First-principles data

Q: What does PET-OMat-S (machine-learned potential) give for Ta3Nb2 (R-3m)?
A: The shear modulus (Hill average) is 24.82 GPa, the Young's modulus (Hill average) is 71.15 GPa, the elastic constant C11 is 206.7 GPa, the elastic constant C12 is 157.6 GPa, the elastic constant C13 is 166.5 GPa and the elastic constant C33 is 210.3 GPa.

Task: estimate the r2SCAN+rVV10 result for PbSnSeTe (P4/nmm, no. 129).
Answer: highest zone-centre vibration of the computed cell 122.9 cm⁻¹

Task: estimate the GGA-PBEsol result for CaAgCdSi2 (I-4m2).
Answer: calculated band gap 0.00 eV

Q: What does r²SCAN give for Zn₂AgCu (Fm-3m, no. 225)?
A: The density of states within about 0.2 eV of the Fermi level is 0.233 states/eV per atom, the mean Fermi velocity is 14.52 10⁵ m/s, the Drude plasma energy (mean over directions) is 9.733 eV and the resistivity times mean free path, ρλ (mean over directions) is 7.708 10⁻¹⁶ Ω m².

Q: What does HISS give for CuYIn (P63/mmc)?
A: The elastic Debye temperature is 305.8 K.

Task: estimate the r²SCAN result for TaV₂TiC₄ (R3m, no. 160).
Answer: volume 9.8 Å³ per atom

Task: estimate the GGA-PBEsol result for SnIrCa (P4/nmm, no. 129) (at 1.5 GPa).
Answer: volume 22.1 Å³ per atom

Task: estimate the rVV10 result for LaBr2 (R3m) (+2.4% biaxial strain in the (0001) plane).
Answer: mean Fermi velocity 0.968 10⁵ m/s, energy relative to the unstrained cell 6.531 meV/atom and mean in-plane stress, positive in tension 1.192 GPa

Task: estimate the GGA-PBEsol result for AlMo₄C₂As (P-6m2, no. 187).
Answer: volume 13.1 Å³ per atom

Task: estimate the GGA-PBEsol result for TiNbVW (F-43m) (-1.5% biaxial strain in the (001) plane) (remark: without LO-TO splitting).
Answer: top optical phonon 250 cm⁻¹

Task: estimate the r²SCAN result for WTa₂O₈ (Cm, no. 8).
Answer: density 7.357 g/cm³, mean distance to the nearest neighbour 1.872 Å, lattice constant a 20.61 Å, lattice constant b 3.794 Å, β of the conventional cell 90.24 ° and mean distance from the Ta site to its 5 nearest neighbours 1.949 Å

Q: What does GGA-PBEsol give for Pb₅MgSSe₅ (P2/m, no. 10) (+1.5% biaxial strain in the (001) plane)?
A: The volume is 27.0 Å³ per atom.

Task: estimate the GGA-PBEsol result for MgZnPbSnSe4 (P2/m).
Answer: bulk modulus 62 GPa

Q: What does r2SCAN+D3(BJ) give for Pt₂PdTeS₅ (Cm, no. 8)?
A: The mean distance from Pt to its 6 nearest neighbours is 2.437 Å and the mean distance from Pd to its 6 nearest neighbours is 2.514 Å.

Q: What does MACE-MPA-0 (machine-learned potential) give for CrAuO₂ (P6₃/mmc, no. 194) (remark: not the ground state)?
A: The volume is 12.7 Å³ per atom.

Q: What does r²SCAN give for BiCsSeTe (R3m, no. 160) (remark: doubtful)?
A: The hole mass (harmonic mean over directions) is 0.647 m_e.

Task: estimate the GGA-PBEsol result for CGe₂Si₂ (Imm2, no. 44).
Answer: bulk modulus 107 GPa

Q: What does HISS give for Ti4N (Cmmm)?
A: The volume is 14.3 Å³ per atom.

Q: What does HSE give for Ba₂OS (R-3m, no. 166)?
A: The calculated smallest direct gap is 3.162 eV.

Q: What does PET-OMAD-S (machine-learned potential) give for KIn2Cu3P2 (R-3m)?
A: The lowest optical phonon at the zone centre (negative if imaginary) is 40.90 cm⁻¹.

Task: estimate the DD-RSH-CAM result for YVO4 (I41/amd).
Answer: calculated band gap 5.96 eV
Experimentally, it has a band gap of 3.8 eV (zircon, single crystal, optical absorption and reflectance).

Q: What does PET-MAD-S 1.6 (machine-learned potential) give for A-type Y2O3 (P-3m1) (+2.25% uniaxial strain along [1-100], other dimensions held)?
A: The energy relative to the unstrained cell is 5.317 meV/atom and the uniaxial stress, positive in tension is 5.463 GPa.

Q: What does r2SCAN+SOC give for Ag₂Ca₃Si (P4/mmm, no. 123)?
A: The density of states within about 0.2 eV of the Fermi level is 0.457 states/eV per atom.

Task: estimate the r²SCAN result for Cd₄MgTe₅ (R3m, no. 160) (+1.5% uniaxial strain along [1-100]).
Answer: calculated band gap 1.33 eV